triclinic La4Mn2PdPtO12 (P-1) | r²SCAN+U | formation enthalpy -2.63 eV/atom
orthorhombic Hf3Co2Ni2Si4 (Imm2) | r2SCAN | formation enthalpy -0.81 eV/atom
orthorhombic RhPtAs (Pnma) | r2SCAN | formation enthalpy -0.32 eV/atom
3R-MoSe2 (R3m) | r²SCAN+D4 | formation enthalpy -0.76 eV/atom; vs experiment: MoSe2 (P63/mmc): formation enthalpy = -234.4 kJ/mol, or -0.8098 eV/atom (298 K, fluorine combustion calorimetry)
orthorhombic Ni2ZnB (Cmcm), spin polarisation off | r2SCAN | formation enthalpy -0.19 eV/atom
hexagonal LaAuSn (P-6m2) | r2SCAN | formation enthalpy -0.91 eV/atom
trigonal CsNaBa2U2O9 (P-3m1) | r2SCAN | formation enthalpy -3.08 eV/atom
tetragonal Ni6AlSe2 (I-4m2) | PBE | formation enthalpy -0.20 eV/atom
tetragonal Mn4Fe5Co (P4mm) | r2SCAN | formation enthalpy -0.03 eV/atom
orthorhombic KBCl4 (Ama2) | PBE | formation enthalpy -1.37 eV/atom
triclinic KPd4S8 (P-1) | r2SCAN | formation enthalpy -0.42 eV/atom
rhombohedral Bi3Se4 (R-3m) | r²SCAN+rVV10 | formation enthalpy -0.34 eV/atom; vs experiment: formation enthalpy = -204.5 kJ/mol (powder, 298 K, EMF of concentration cells)
orthorhombic CoO(OH) (Pna2_1), spin polarisation off | r²SCAN+rVV10 | formation enthalpy -1.28 eV/atom
trigonal Rb2NaAu7 (P3m1) | r2SCAN | formation enthalpy -0.26 eV/atom
cubic CaPt4Bi (F-43m) | r2SCAN | formation enthalpy -0.56 eV/atom
orthorhombic GaVO4 (Pnc2), spin polarisation off | r2SCAN | formation enthalpy -2.29 eV/atom
cubic KMoO3 (Pm-3m) | HSE06 | formation enthalpy -1.96 eV/atom
orthorhombic TmCo2ScO6 (Pmc2_1) | PBE | formation enthalpy -2.27 eV/atom
orthorhombic VO(OH) (Pnma) | r²SCAN+U | formation enthalpy -2.01 eV/atom
orthorhombic K2AgIO6 (Cmmm) | r2SCAN | formation enthalpy -0.76 eV/atom
tetragonal Mn15V2O20 (P-4) | r²SCAN+U | formation enthalpy -2.04 eV/atom
HfNi2B2 (I4/mmm) | r2SCAN | formation enthalpy -0.68 eV/atom
monoclinic SrB4O7 (Cm) | r2SCAN | formation enthalpy -2.69 eV/atom; vs experiment: SrB4O7 (orthorhombic, Pmn21): formation enthalpy = -3332.6 kJ/mol (298 K)
orthorhombic TiGeTe2Se (Pnma) | r²SCAN+D4 | formation enthalpy -0.64 eV/atom